Simulation summary

CsKClI (space group R3m) by PET-OMAD-S (machine-learned potential) => energy of formation -1.79 eV per atom
In2GaP3 (space group Imm2), +1.5% uniaxial strain along [100] by GW (G0W0@PBEsol) => theoretical smallest direct gap 1.622 eV
4H-silicon carbide, -1% biaxial strain in the (11-20) plane by PBE0@PBE => theoretical band gap 3.78 eV [lab value: unstrained SiC (4H, P63mc): band gap 3.25 eV (300 K)]
Mo₂SiGe₃ (space group Amm2) by GGA-PBE => density 8.128 g/cm³, mean distance to the nearest neighbour 2.662 Å, lattice constant a 4.675 Å, lattice constant b 4.677 Å, lattice constant c 8.182 Å, mean distance from the Mo site to its 10 nearest neighbours 2.704 Å
B1 titanium carbide by GGA-PBE (remark: without LO-TO splitting) => top optical phonon 515 cm⁻¹
hexagonal graphite (carbon) by DFT-LDA => elastic constant C44 4.78 GPa, Poisson's ratio (Hill average) 0.205 [lab value: C44 4 GPa (graphite, velocity of sound), Poisson's ratio 0.31 (graphite, polycrystal, 298 K, isotropic graphite, extrapolated to zero porosity)]
Al₃B₄N₇ (space group Cm), at 8 GPa by r2SCAN+rVV10 => theoretical smallest direct gap 3.409 eV
marcasite-type iron diselenide (space group Pnnm), +1.5% uniaxial strain along [001] by HSE (remark: doubtful) => theoretical smallest direct gap 2.178 eV
Mg₇La (space group P4/mmm), +2% biaxial strain in the (001) plane by GGA-PBEsol => strain normal to the (001) plane -2.222 %
Heusler VFe₂Al, +2% biaxial strain in the (110) plane by DFT-LDA (remark: without LO-TO splitting) => top optical phonon 396 cm⁻¹
Si2CGe (space group R3m), -0.8% biaxial strain in the (0001) plane by GGA-PBEsol => theoretical band gap 0.00 eV
SrZrTe6, sheet, -0.75% biaxial strain in its plane by AM05 (remark: doubtful) => work function 4.34 eV
TaWCN (space group R3m) by MACE-MPA-0 (machine-learned potential) => volume 10.7 Å³ per atom
LiC (space group Fm-3m) by MACE-MPA-0 (machine-learned potential) => volume 9.3 Å³ per atom [lab value: LiC (Immm): volume 11.99 Å³/atom (diffraction)]
Al₂PSb (space group R3m), at 2 GPa by PBE+D3 (remark: without LO-TO splitting) => top optical phonon 427 cm⁻¹
GaAlN2 (space group P3m1), -1% biaxial strain in the (0001) plane by GGA-PBEsol => energy relative to the unstrained cell 3.078 meV/atom, mean in-plane stress, positive in tension -4.585 GPa
antimony pentaselenide (Sb₂Se₅) (space group P2₁/c) by GGA-PBEsol => theoretical band gap 0.50 eV
LuFe2O4 (space group C2/m), +2% biaxial strain in the (001) plane by HSE => largest spin moment on one atom 3.912 μB
lead(II) sulfide (PbS), two-dimensional crystal by PET-MAD-S 1.6 (machine-learned potential) => lowest optical phonon at the zone centre (negative if imaginary) 28.91 cm⁻¹
InGaPAs (space group R3m) by PET-OMAD-S (machine-learned potential) => lowest optical phonon at the zone centre (negative if imaginary) 51.50 cm⁻¹
NaLiTa₂O₆ (space group R32) by r²SCAN (remark: doubtful) => mean electron mass 0.61 electron masses
MoSSe (space group P-6m2), +1.5% biaxial strain in the (0001) plane by SCAN => theoretical band gap 0.43 eV [lab value: MoSSe (P3m1): optical gap 1.68 eV (film, 1 layer, photoluminescence)]
H₄NF-I by r²SCAN (remark: doubtful) => hole mass (harmonic mean over directions) 6.815 m_e
HfVO₄ (space group R-3m) by SevenNet-0 (machine-learned potential) => volume 10.0 Å³ per atom
PbSnO₂ (space group R3m) by HSE06@PBE => theoretical smallest direct gap 1.949 eV
TaCrC₂ (space group P-6m2) by r2SCAN+rVV10 => density of states within about 0.2 eV of the Fermi level 0.644 states/eV per atom, mean Fermi velocity 3.628 10⁵ m/s
In3AlAs4 (space group Cm), -1% biaxial strain in the (001) plane by HSE06@PBE => theoretical band gap 0.89 eV
CdHgSTe (space group R3m), at 1.5 GPa by GGA-PBE => theoretical band gap 0.00 eV
cubic calcium fluoride by HSE => theoretical smallest direct gap 9.446 eV [lab value: smallest direct gap 12.1 eV (far-UV reflectance)]
CdSnS₂ (space group P4mm), at 0.5 GPa by DFT-LDA (remark: doubtful) => density of states within about 0.2 eV of the Fermi level 0.231 states/eV per atom
CsMnPdF₅ (space group Imma) by PBE+U => largest spin moment on one atom 4.640 μB
Al₄PAs₃ (space group I-42m), on the lattice of Ga4PAs3 by WC => theoretical band gap 1.25 eV